DFT results

With DFT (LDA), we obtain for Sn2GeSi [Pm] a density of states within about 0.2 eV of the Fermi energy of 0.079 states/eV per atom. Calculations on the Y_Au defect in L12 Au3Cu (1/24 substitution) with vdW-DF3-opt1 yield a density of states within about 0.4 eV of the Fermi energy of 0.322 states/eV per atom. With r²SCAN+rVV10, we obtain for the neutral N_C defect (next to 4 Hf and 2 Zr) in HfZrCN [#99] (48-atom supercell) a density of states within about 0.4 eV of the Fermi energy of 0.227 states/eV per atom. With DFT (r2SCAN), we obtain for Ta2Pt2SiGe [#31] a theoretical density of 15.22 g/cc, a mean nearest-neighbor separation of 2.492 Å, a lattice parameter along the a axis of 3.833 Å, a b-axis lattice constant of 6.483 Å, a lattice parameter c of 7.490 Å and a Si–neighbour distance averaged over the 9 closest atoms of 2.607 Å. Calculations on NbMo3 [Fm-3m] with r²SCAN+D3(BJ)-ATM yield a density of states within about 0.2 eV of the Fermi energy of 0.505 states/eV per atom and an average vF of 7.105 10⁵ m/s. With DFT (PBEsol), we obtain for Fe2PtNi6 [#12] a lattice parameter along the a axis of 7.953 Å, a b-axis lattice constant of 3.542 Å, a lattice parameter c of 7.532 Å, a theoretical density of 10.89 g/cc, a mean nearest-neighbor separation of 2.446 Å and an angle β between the conventional lattice vectors a and c of 108.6 °. With DFT (PBEsol), we obtain for a (11-20)-oriented surface of GaBNP [#156] (t_film = 4.8 Å) an E_surf of 1.24 J m-2. With DFT (PBEsol), we obtain for the (111) surface of Ti6In2N [Fm-3m] (19.1 Å film) a density of states within about 0.2 eV of the Fermi energy of 1.420 states/eV per atom. With DFT (PBEsol), we obtain for alpha-tellurium dioxide a calculated Eg^dir of 2.962 eV. Experimentally, it has a smallest direct gap of 3.79 eV (alpha-TeO2 (paratellurite), powder, diffuse reflectance spectroscopy). With DFT (PBEsol), we obtain for Zr4FeAg [P4/mcc] a calculated bandgap energy of 0.00 eV. Calculations on the N_O defect (2-fold site) in GdSeO3Cl [#62] (1/12 substitution) with rMS-RPBEl yield a net μ_spin per cell of 29 μB and a largest local magnetic moment (spin contribution) of 6.818 μB. Calculations on CoNiCu6 [#160] with PET-OMat-S (machine-learned potential) yield an atomic volume of 11.5 A^3/atom. With r²SCAN+SOC, we obtain for a (11-20)-oriented surface of Nb2CN [#194] (t_film = 7.8 Å) (remark: doubtful: it includes the strain energy of another functional's geometry) an E_surf of 2.55 J m-2. With DFT (PBEsol), we obtain for Ti4TaV3N4 [#107] a density of states within about 0.4 eV of the Fermi energy of 0.524 states/eV per atom. With HISS, we obtain for a (100)-oriented surface of Lu2Au2In [#127] (t_film = 11.6 Å) a density of states within about 0.2 eV of the Fermi energy of 0.593 states/eV per atom. Calculations on the C_O defect (5-fold site) in KBa3Ru2O9 [#164] (1/18 substitution) with DFT (PBEsol) (remark: not the ground state) yield a density of states within about 0.4 eV of the Fermi energy of 0.400 states/eV per atom, a spin polarization near EF of 39.98 %, a net μ_spin per cell of 6.085 μB and a largest local magnetic moment (spin contribution) of 1.170 μB. With hybrid DFT (HSE06), we obtain for a (100)-oriented surface of LiRaAgAs2 [#119] (t_film = 6.9 Å) a work function φ of 2.80 eV. With DFT (r2SCAN), we obtain for Ba2SiSe5 [Cm] a calculated maximum gap around the Fermi energy of 1.293 eV and a calculated highest occupied to lowest unoccupied eigenvalue gap of 1.293 eV. With hybrid DFT (HSE06), we obtain for the (010) surface of AuAl [Pnma] (8.8 Å film) a calculated bandgap energy of 0.00 eV. In the lab, bulk AuAl (monoclinic B31, P21/m) shows a band gap of 0 eV (metallic, no gap). Calculations on a (010)-oriented surface of Fr2Zn2Te3 [#12] (t_film = 6.7 Å) with mBEEF (remark: doubtful: the cell's symmetry or starting geometry may have kept it from a lower structure) yield an ionization energy of 4.29 eV. With DFT (r2SCAN), we obtain for Pd4Ag [#71] a density of states within about 0.2 eV of the Fermi energy of 1.598 states/eV per atom. With r²SCAN0, we obtain for SiO2 [P-1] a calculated maximum gap around the Fermi energy of 8.908 eV and a calculated highest occupied to lowest unoccupied eigenvalue gap of 8.908 eV. As measured, SiO2 (quartz, P3121) has a band gap of 9.0 eV (approximate). Calculations on BaYCo2O5 [#123] with PBEsol+DMFT yield a largest screened d-shell local moment in the paramagnetic phase of 2.923 μB and a maximum equal-time d-shell moment of 3.009 μB. Calculations on Cl substituting for S in Ag3SI [R3] (1 in 7) with DFT (r2SCAN) yield a lattice parameter along the a axis of 6.891 Å, a lattice parameter c of 8.767 Å, an average distance from the dopant site to its 6 nearest neighbors of 2.880 Å and an atomic volume change ΔΩ/Ω0 of 1.730 %. With DFT (PBEsol), we obtain for the C_O defect (next to 2 Zr) in Ruddlesden-Popper Ba2ZrO4 (1/20 substitution) (remark: doubtful: two programs disagree under PBEsol) a largest local magnetic moment (spin contribution) of 1.069 μB. With DFT (r2SCAN), we obtain for SrAl2As2 [P63/mmc] an atomic volume of 24.8 A^3/atom. Calculations on the Ga_Sn defect (next to 3 Ag and 6 Lu) in LuAgSn [#157] (1/9 substitution) with PET-MAD-S 1.6 (machine-learned potential) yield a ΔE_sub of 0.03 eV. Calculations on W substituting for Si (next to 6 Co and 3 Ti) in TiCoSi [P31m] (1 in 9) with hybrid DFT (HSE06) yield a density of states within about 0.4 eV of the Fermi energy of 0.352 states/eV per atom. Calculations on FeRhAs2 [#31] with DFT (LDA) yield a density of states within about 0.4 eV of the Fermi energy of 0.563 states/eV per atom. Calculations on the W_Ti defect in Zr2TiC3 [#139] (1/5 substitution) with r²SCAN+SOC yield a ΔE_sub of 1.46 eV. With hybrid DFT (HSE06), we obtain for a neutral Zn vacancy in Ba2ZnO2Cl2 [C2/m] (28-atom cell) (remark: doubtful) a calculated maximum gap around the Fermi energy of 2.817 eV. Calculations on a (100)-oriented surface of RbMoPO5Cl [#129] (t_film = 12.9 Å) with hybrid DFT (HSE06) yield an ionization energy of 6.71 eV.